First-principles data

Compound  Symmetry  experiment  Method  Remark  Result
Rb2LiVO4  Cmc21  -  r2SCAN  -  c-axis electron effective mass 5.0 m_0; electron mass parallel to the a-axis 12 m_0; electron mass parallel to the b-axis 24 m_0
PrPdIn  P-62m  -  r2SCAN  -  density of states at the Fermi level 0.90 per eV per atom
Ag4GeTe4  Cmcm  -  HSE06  -  computed band-gap energy 0.0 eV
ScZr2Rh  P4mm  -  r2SCAN  -  imaginary part of the interband dielectric function at 3 eV 11; imaginary part of the interband dielectric function at 5 eV 9.2
In4As3S  I-42m  -  r2SCAN+rVV10  -  width of the hyperbolic region 0.00 eV; average interband ε₂ between 800 and 2500 nm 2.3
Na2FeIO6  P21/c  -  r2SCAN  -  minimum iodine–oxygen bond distance d_min 1.88 Å; minimum iron–oxygen bond distance d_min 2.00 Å; minimum sodium–oxygen bond distance d_min 2.32 Å
AuZnGa2  P21/m  -  r2SCAN  -  mean Bader effective charge Q_B of Au -1.14 e; mean Bader effective charge Q_B of Zn 0.46 e; mean Bader effective charge Q_B of Ga 0.34 e
Cs7O2Br3  I4/mmm  -  r2SCAN+rVV10  -  average atomic basin volume of cesium from Bader analysis 38.3 Å³; average atomic basin volume of oxygen from Bader analysis 18.5 Å³; average atomic basin volume of bromine from Bader analysis 48.4 Å³
ScCoSn  Cmcm  -  r2SCAN  -  maximum sphere-projected spin moment 1.27 μ_B
Ba3SrU2O9  C2  -  r2SCAN+U  -  second-order elastic constant C11 148 GPa; second-order elastic constant C12 75.0 GPa; second-order elastic constant C13 77.7 GPa; second-order elastic constant C22 187 GPa; second-order elastic constant C23 74.8 GPa; second-order elastic constant C33 160 GPa
CsMg3ZnAs3  Pmm2  -  r2SCAN+rVV10  -  per-atom electron population of the occupied Cs(5p) states 6.0; cesium 5p band centre (filled states only, valence band top at zero) -8.52 eV; per-atom electron population of the occupied Zn(3d) states 10; zinc 3d band centre (filled states only, valence band top at zero) -6.88 eV; per-atom electron population of the occupied As(4s) states 1.8; arsenic 4s band centre (filled states only, valence band top at zero) -10.08 eV
NaMo3O4(PO4)3  P-1  volume = 13.00 Å³/atom (diffraction)  r2SCAN+U  -  V/N 13 Å3/atom
LaWON2  P21/c  -  r2SCAN  -  mean Bader effective charge Q_B of La 2.03 e; mean Bader effective charge Q_B of W 2.45 e; mean Bader effective charge Q_B of O -1.36 e; mean Bader effective charge Q_B of N -1.56 e
FeIn(AsO4)2  I-4m2  -  r2SCAN+U  -  bandgap pressure coefficient α_P 30.5 meV/GPa; computed V(dE_g/dV) -4.73 eV; computed logarithmic volume derivative of the minimum direct bandgap -4.72 eV; volume dependence of the magnetic moment, ∂ln m/∂ln V 0.04; bulk modulus under hydrostatic loading 155 GPa
C11H7ClN4O  P-1  -  r2SCAN+rVV10  -  conduction-band density-of-states effective mass 8.8 m_0; CB effective density of states at room temperature 6.6e+20 cm⁻³; splitting between the lowest and second-lowest conduction bands 0.00 eV; hole effective mass 4.3 m_0; hole DOS mass m_dh 5.9 m_0; effective density of states in the valence band at room temperature 3.6e+20 cm⁻³
Nb2WSi6  C222  -  r2SCAN  -  C_abs/V of a small sphere in water (400–700 nm) 6.5 μm²/μm³; C_abs/V of a small sphere in water (700–1350 nm) 2.6 μm²/μm³
RaAm(CO3)2F  R-3m  -  r2SCAN  -  E_f -2.5 eV/atom
YScF6  Fm-3m  -  r2SCAN  -  minimum scandium–fluorine bond distance d_min 2.02 Å; minimum yttrium–fluorine bond distance d_min 2.17 Å
RbCaBr2F  P4/mmm  -  r2SCAN+rVV10 shifted to the HSE06 gap  -  refractive index perpendicular to the c axis at 589 nm 1.70; n_c(589 nm) 1.64
WNi12Ga3  P4/mmm  -  r2SCAN  -  W-site V_zz 4.92 ×10²¹ V/m²; W-site field-gradient asymmetry parameter 0.00
HfPdCuAl  F-43m  -  r2SCAN  -  shear modulus μ 42.2 GPa; elastic modulus 116 GPa; transverse contraction ratio 0.38; calculated density 10 g/cm3; bulk modulus under hydrostatic loading 160 GPa; elastic anisotropy (universal index) 1.5
Sc2Te3  Fdd2  -  r2SCAN+rVV10  -  electron mass parallel to the a-axis 0.43 m_0; c-axis electron effective mass 1.2 m_0; electron mass parallel to the b-axis 6.2 m_0
Sc2Zr  C2/m  -  r2SCAN  -  second-order elastic constant C46 0.1 GPa
TbOCl  P4/nmm  -  r2SCAN  4f levels left out  bandgap pressure coefficient α_P -58.0 meV/GPa; computed V(dE_g/dV) 4.63 eV; computed logarithmic volume derivative of the minimum direct bandgap 4.63 eV; bulk modulus under hydrostatic loading 79.8 GPa
cubic BaNbO3  -  -  r2SCAN  -  plasma frequency 4.69 eV; rms band velocity at the Fermi level 6.82 ×10⁵ m/s; product of electrical resistivity ρ and carrier mean free path λ 15.2 ×10⁻¹⁶ Ω m²
Yb2Ni12As7  P-6  -  r2SCAN  -  plasma frequency 2.36 eV; rms band velocity at the Fermi level 1.89 ×10⁵ m/s; product of electrical resistivity ρ and carrier mean free path λ 18.1 ×10⁻¹⁶ Ω m²; lowest plasma frequency ω_p 1.75 eV; maximum plasma frequency 3.25 eV; figure of merit ρλ along the optimal transport axis 10.3 ×10⁻¹⁶ Ω m²
Ti3Rh6Al  P21/m  -  r2SCAN  -  density of states at the Fermi level 0.55 per eV per atom
Sc4FeAl  C2/c  -  r2SCAN  -  net magnetization 0.0 μ_B/atom
Na2Bi5AuO11  P4/mbm  -  HSE06  -  computed E_g^dir 2.63 eV; computed band gap in the presence of spin-orbit coupling 1.74 eV; computed E_g^dir (with SOC) 2.38 eV
ZrW2O8  C2/m  ZrW2O8 (cubic, P213): bulk modulus = 72.5 GPa  r2SCAN+rVV10  -  K_0 34 GPa
CrSn(BO3)2  P-1  -  r2SCAN+U  -  Cr-projected spin moment magnitude from a calculation with spin-orbit coupling 3.20 μ_B
Ca2Cu2Zn  Immm  -  r2SCAN  -  per-atom electron population of the occupied Cu(3d) states 9.8; DOS-weighted average of E − E_F over occupied Cu 3d states -3.07 eV; per-atom electron population of the occupied Zn(3d) states 10; DOS-weighted average of E − E_F over occupied Zn 3d states -7.28 eV